Q: What does PBEsol give for monoclinic Pt2GeSi (space group #6) (under 2 GPa pressure)?
A: The cell volume per atom is 15.4 Å^3/atom.

Q: What does PBE+D3(BJ) give for tetragonal Ga4PBi2Sb (space group #121)?
A: The cell volume per atom is 28.0 Å^3/atom.

Q: What does PET-OMat-S+D3(BJ) (machine-learned potential) give for trigonal WMoS2Se2 (space group #156) (under uniaxial strain of +1% in the [11-20] direction)?
A: The cell volume per atom is 18.8 Å^3/atom.

Q: What does PBEsol give for CoNi3Ge2Si2 (space group Pmm2) (-3.6% uniaxial strain along [010])?
A: The cell volume per atom is 12.0 Å^3/atom.

Task: estimate the LDA result for rhombohedral In6GaAs7 (space group #160) ((0001) biaxial strain, ε = -0.5%).
Answer: cell volume per atom 26.7 Å^3/atom

Task: estimate the PBE result for trigonal Sc2O3 (space group #164).
Answer: cell volume per atom 11.2 Å^3/atom
In the lab, Sc2O3 (Ia-3) shows a volume of 11.96 Å³/atom (diffraction).

Task: estimate the PET-OMat-S+D3(BJ) (machine-learned potential) result for rhombohedral BaSrTi2O6 (space group #160) ((0001) biaxial strain, ε = -1%).
Answer: cell volume per atom 12.4 Å^3/atom

Task: estimate the PBE+D3(BJ) result for cubic Cd4Te3Se (space group #215) ((111) biaxial strain, ε = +1.5%).
Answer: cell volume per atom 34.1 Å^3/atom

Q: What does optB88-vdW give for PbZnSiS4 (space group R3m) (at 4.5 GPa)?
A: The cell volume per atom is 21.1 Å^3/atom.

Task: estimate the PET-OMat-S+D3(BJ) (machine-learned potential) result for orthorhombic W2S3Te (space group #44) (under uniaxial strain of -0.5% in the [100] direction).
Answer: cell volume per atom 19.5 Å^3/atom

Task: estimate the MACE-MPA-0 (machine-learned potential) result for La2C3 (space group I-43d) (-0.5% uniaxial strain along [111]).
Answer: cell volume per atom 17.2 Å^3/atom
Experimentally, unstrained La2C3 (I-43d) has a volume of 17.14 Å³/atom (diffraction).

Task: estimate the PBEsol result for Pb2SnHfO6 (space group P4mm).
Answer: cell volume per atom 13.9 Å^3/atom

Q: What does PET-OMat-S (machine-learned potential) give for orthorhombic MnS2 (space group #62) (remark: doubtful: it relaxed to a cell whose proportions differ from the given one's by over 8%)?
A: The cell volume per atom is 17.4 Å^3/atom.
In experiments on MnS2 (Pa-3), the volume is 18.76 Å³/atom (diffraction).

Task: estimate the PBE result for rhombohedral Ru2CoNiSi8 (space group #160).
Answer: cell volume per atom 14.1 Å^3/atom

Q: What does PBE give for Hf2TiNb2N5 (space group Immm)?
A: The cell volume per atom is 10.9 Å^3/atom.

Q: What does MACE-MPA-0+D3(BJ) (machine-learned potential) give for hexagonal WMoSe2Te2 (space group #187) ((0001) biaxial strain, ε = +2.4%)?
A: The cell volume per atom is 23.2 Å^3/atom.

Q: What does rigid-ion Morse (force field) give for orthorhombic TiGeSi2O8 (space group #71)?
A: The cell volume per atom is 9.1 Å^3/atom.

Q: What does PBEsol give for cubic PbZrO3 (Pmmm initial structure)?
A: The cell volume per atom is 14.2 Å^3/atom.
In the lab, PbZrO3 (Pbam) shows a volume of 14.25 Å³/atom (300 K, diffraction).

Task: estimate the PBEsol result for NaYBi6 (space group P4/mmm) (at 1.5 GPa).
Answer: cell volume per atom 28.3 Å^3/atom

Task: estimate the PBEsol result for CaF2-type PtAl2.
Answer: cell volume per atom 17.1 Å^3/atom
When PtAl2 (Fm-3m) is measured, the volume is 17.20 Å³/atom (diffraction).

Q: What does PBEsol give for cubic MnZn (space group #221)?
A: The cell volume per atom is 12.7 Å^3/atom.
When MnZn (Pm-3m) is measured, the volume is 14.47 Å³/atom (diffraction).

Q: What does MACE-MPA-0 (machine-learned potential) give for KCo2Ga9 (space group P6/mmm)?
A: The cell volume per atom is 18.0 Å^3/atom.

Task: estimate the PET-OMat-S (machine-learned potential) result for orthorhombic Ta2NbSi6 (space group #21) ((001) biaxial strain, ε = -1%).
Answer: cell volume per atom 14.5 Å^3/atom

Task: estimate the PBE result for cubic MgTiO3 (space group #221) (under 8 GPa pressure).
Answer: cell volume per atom 10.9 Å^3/atom
In the lab, MgTiO3 (R-3) at ambient pressure shows a volume of 10.25 Å³/atom (diffraction).